{"compound": "In2Ga2GeO8", "space_group": "C2/m", "system": "(001) biaxial strain, ε∥ = -3%, ε⊥ = 0", "method": "HSE06@PBE", "computed Eg (direct) [eV]": 3.914}
{"compound": "FrCsNaSb", "space_group": "P-3m1", "method": "vdW-DF-cx", "average volume per atom [Å3/atom]": 45.3}
{"compound": "Sr2CoB2O6", "space_group": "C2/m", "method": "GGA-PBEsol", "magnetization M [μ_B/atom]": 0.27}
{"compound": "Pt5Cu3", "space_group": "P4/mmm", "method": "r²SCAN+SOC", "density of states within about 0.2 eV of the Fermi energy [states/eV per atom]": 0.980}
{"compound": "InAl5As3P3", "space_group": "P3m1", "system": "under an applied pressure of 3 GPa", "method": "HSE", "computed Eg [eV]": 1.17}
{"compound": "VNi2Si2", "space_group": "I4/mmm", "method": "r²SCAN", "E_form [eV per atom]": -0.42}
{"compound": "C6Cl2N4S2", "space_group": "P21/c", "system": "under an applied pressure of 2 GPa", "method": "HSE06+D3", "average volume per atom [Å3/atom]": 14.2, "measured": "C6Cl2N4S2 (P21/c) at ambient pressure: volume = 15.53 Å³/atom (293 K, diffraction)"}
{"compound": "TaNb2MoCo8", "space_group": "P3m1", "method": "GGA-PBEsol", "lowest optical phonon frequency at Γ (imaginary shown as negative) [cm^-1]": 57.82}
{"compound": "Mg2HgSe3", "space_group": "C2/m", "method": "LDA", "density of states within about 0.4 eV of the Fermi energy [states/eV per atom]": 0.217}
{"compound": "NiFe", "space_group": "Pm-3m", "method": "r²SCAN+rVV10", "magnetization M [μ_B/atom]": 1.91, "measured": "Fe0.5Ni0.5 (alloy, Fm-3m): saturation moment per atom = 1.56 μB (single crystal, 300 K, disordered, volume magnetization)"}
{"compound": "MnB4", "space_group": "Immm", "method": "r²SCAN", "E_form [eV per atom]": -0.23}
{"compound": "MgV2O4", "space_group": "Cmcm", "system": "FM state", "method": "r²SCAN", "magnetization M [μ_B/atom]": 0.57}
{"compound": "WTaMoCo5", "space_group": "Cm", "system": "on the lattice of WTaMoRu5", "method": "LDA", "magnetization M [μ_B/atom]": 0.00}
{"compound": "C4H12I4N2", "space_group": "P-1", "system": "under an applied pressure of 9 GPa", "method": "TASK", "hole effective mass (harmonic mean over directions) [mₑ]": 1.097}
{"compound": "MnHg3Se4", "space_group": "P-43m", "system": "(111) biaxial strain, ε∥ = +1%, ε⊥ = 0", "method": "HSE", "max. atomic spin moment ms [μB]": 4.454}
{"compound": "Sn3Si3C8", "space_group": "R3m", "system": "under an applied pressure of 1.5 GPa", "method": "GAM", "density of states within about 0.4 eV of the Fermi energy [states/eV per atom]": 0.034}
{"compound": "AgC6F5", "space_group": "Cmcm", "method": "rev-vdW-DF2", "electron effective mass m* [mₑ]": 1.44}
{"compound": "La2O2Cl5", "space_group": "Cmmm", "method": "TASK", "density of states within about 0.2 eV of the Fermi energy [states/eV per atom]": 0.239}
{"compound": "GeSc2Te4", "space_group": "I-4m2", "method": "HISS", "computed Eg (direct) [eV]": 1.111}
{"compound": "CuC2N3", "space_group": "Cmcm", "system": "[001] axis strained uniaxially by -2%", "method": "rev-vdW-DF2", "average volume per atom [Å3/atom]": 13.3}
{"compound": "Ba2ScRuO6", "space_group": "Fm-3m", "method": "MACE-MPA-0 (machine-learned potential)", "remark": "not the ground state", "E_form [eV per atom]": -2.59}
{"compound": "C2H8ClN5O", "space_group": "P-1", "system": "[001] axis strained uniaxially by -4.5%", "method": "optB86b-vdW", "remark": "doubtful", "hole effective mass (harmonic mean over directions) [mₑ]": 5.332}
{"compound": "La3CeCu2O8", "space_group": "Amm2", "method": "BEEF-vdW", "average volume per atom [Å3/atom]": 14.4}
{"compound": "Mg3ZnIn2P2N8", "space_group": "P1", "method": "PET-OMat-S (machine-learned potential)", "remark": "without LO-TO splitting", "maximum zone-center phonon frequency (no LO-TO splitting) [cm^-1]": 880}